Compound	Symmetry	Functional	Result	expt.
cubic Pd5AuSe8	F-43m	r2SCAN	mean Bader charge (Pd) 0.27 e; mean Bader charge (Au) 0.04 e; mean Bader charge (Se) -0.17 e	-
orthorhombic P3N3Br3F3	Cmc21	HSE06	theoretical band gap 5.9 eV	-
cubic Cu6ZrWS8	F-43m	HSE06	theoretical band gap 2.2 eV	-
Ru6PdP4	P-6m2	r2SCAN	interband ε2 (3 eV) 14; interband ε2 (5 eV) 12	-
tetragonal MgTa2Ir3	P4/mmm	r2SCAN	states at the Fermi level per eV per atom of its element (Ta 5d) 1.04; states at the Fermi level per eV per atom of its element (Ir 5d) 0.40	-
CsPb2PuO6	R3	r2SCAN shifted to the HSE06 gap	refractive index at long wavelengths 2.24; electronic permittivity 5.01; refractive index at 589 nm 2.42; birefringence at long wavelengths 0.134; birefringence at 589 nm 0.202; onset of direct absorption at 1 per μm 2.52 eV	-
monoclinic Ca2Pt2GaGe3	Cm	r2SCAN	mean interband ε2 from 800 to 2500 nm 26	-
rhombohedral GaAsO3	R3m	r2SCAN	gap slope with pressure 115 meV/GPa; theoretical gap slope with log volume -10.9 eV; theoretical least direct gap slope with log volume -13.2 eV; hydrostatic bulk modulus 95.0 GPa	-
orthorhombic Ca3Ir2Zn9	Immm	r2SCAN	bulk modulus 74 GPa	-
tetragonal MgCrAu14	P4/mmm	r2SCAN	site moments (Cr) 3.84 μB	-
orthorhombic CaCuGe	Pnma	r2SCAN	plasma frequency 2.64 eV; rms Fermi velocity 4.26 ×10⁵ m/s; resistivity times mean free path 34.1 ×10⁻¹⁶ Ω m²; lowest plasma frequency 1.54 eV; highest plasma frequency 3.55 eV; resistivity times mean free path along best axis 19.9 ×10⁻¹⁶ Ω m²	-
hexagonal mercuric selenide	P63/m	HSE06	theoretical band gap 0.3 eV	HgSe (F-43m): band gap 0.0 eV (zero-gap material)
cubic CsNa4Cu3F12	Im-3	r2SCAN	log moment slope with log volume 0.03; hydrostatic bulk modulus 45.3 GPa	-
tetragonal scandium monotelluride	P4/nmm	r2SCAN+rVV10	volume 25 Å³ per atom	ScTe (P63/mmc): volume 24.71 Å³/atom (293 K, diffraction)
monoclinic NaGaBr3	P21/m	r2SCAN+rVV10 shifted to the HSE06 gap	refractive index at 589 nm (at 40° from c) 1.89; refractive index at 589 nm (along b) 1.89; refractive index at 589 nm (at 39° from a) 1.91	-
Ba3ScZn4	P4/mmm	r2SCAN	elastic constant (C11) 46.4 GPa; elastic constant (C12) 22.4 GPa; elastic constant (C13) 20.3 GPa; elastic constant (C33) 59.9 GPa; elastic constant (C44) 19.1 GPa; elastic constant (C66) 29.5 GPa	-
tetragonal Mg12In3Bi	P4/mmm	r2SCAN	permittivity at 633 nm (ε1) -26; permittivity at 633 nm (ε2) 22	-
tetragonal CaCe2Te4	I-42d	r2SCAN+rVV10	mean Bader charge (Ca) 1.47 e; mean Bader charge (Ce) 1.67 e; mean Bader charge (Te) -1.20 e	-
monoclinic MoO(AsF6)F3	P21/c	r2SCAN+rVV10	mean Bader basin volume (Mo) 8.9 Å³; mean Bader basin volume (As) 5.1 Å³; mean Bader basin volume (O) 17.0 Å³; mean Bader basin volume (F) 14.2 Å³	-
monoclinic Mn5As	C2/m	r2SCAN	mean Bader basin volume (Mn) 13.2 Å³; mean Bader basin volume (As) 19.6 Å³	-
tyrrellite (CuCo2Se4)	-	r2SCAN	elastic constant (C11) 157 GPa; elastic constant (C12) 74.8 GPa; elastic constant (C44) 36.3 GPa	-
RhCuAuIn	Pmmm	r2SCAN	interband ε2 (0.5 eV) 62; interband ε2 (0.75 eV) 37; interband ε2 (1 eV) 28; interband ε2 (1.25 eV) 25; interband ε2 (1.5 eV) 21; interband ε2 (2 eV) 15	-
orthorhombic Sc2ZrSe	Cmcm	r2SCAN	shear modulus 56.7 GPa; Young's modulus 140 GPa; Poisson ratio 0.24; density 5.20 g/cm³; hydrostatic bulk modulus 87.9 GPa; universal anisotropy index 0.27	-
orthorhombic PbInBr2Cl	Cmcm	r2SCAN shifted to the HSE06 gap + spin-orbit coupling	theoretical onset above band gap 0.11 eV; onset of direct absorption at 10 per μm 3.00 eV; direct absorption at 589 nm 0.00 per μm; efficiency of an ideal solar cell 0.5 μm thick by direct absorption 13.4 %	-
triclinic C12H20ClN5	P-1	r2SCAN+rVV10 shifted to the HSE06 gap	onset of direct absorption at 1 per μm 4.94 eV; theoretical onset above band gap 0.01 eV; onset of direct absorption at 10 per μm 4.99 eV; direct absorption at 589 nm 0.00 per μm; efficiency of an ideal solar cell 0.5 μm thick by direct absorption 0.0 %	-
orthorhombic Sc9Ni5Ge8	Immm	r2SCAN	resistivity times mean free path along worst axis 60.7 ×10⁻¹⁶ Ω m²	-
orthorhombic Mo5Pt3	Cmmm	r2SCAN	reflectance (450 nm) 61 %; reflectance (550 nm) 63 %; reflectance (633 nm) 65 %; reflectance (650 nm) 66 %	-
monoclinic Li2Pb3USe6	C2/m	r2SCAN+rVV10	mean electron effective mass 11.00 electron masses	-
monoclinic C16H17NO4	P21	r2SCAN+rVV10	mean Bader charge (C) 0.26 e; mean Bader charge (H) 0.12 e; mean Bader charge (O) -1.20 e; mean Bader charge (N) -1.29 e	-
rhombohedral Ti2Ru3Sb2	R3m	r2SCAN	bulk over shear modulus 2.08; longitudinal sound speed 5.91 km/s; transverse sound speed 3.20 km/s; mean sound speed 3.57 km/s; Debye temperature 415 K; minimum lattice thermal conductivity 1.0 W/(m K)	-
tetragonal Ba2SrBi2	P4/mbm	r2SCAN+rVV10	absorption of a small sphere in water (400 to 700 nm) 10 μm²/μm³; absorption of a small sphere in water (700 to 1350 nm) 3.4 μm²/μm³	-
tetragonal LaNb2Ge2	I4/mmm	r2SCAN	elastic constant (C11) 152 GPa; elastic constant (C12) 132 GPa; elastic constant (C13) 71.1 GPa; elastic constant (C33) 211 GPa; elastic constant (C44) 90.7 GPa; elastic constant (C66) 90.5 GPa	-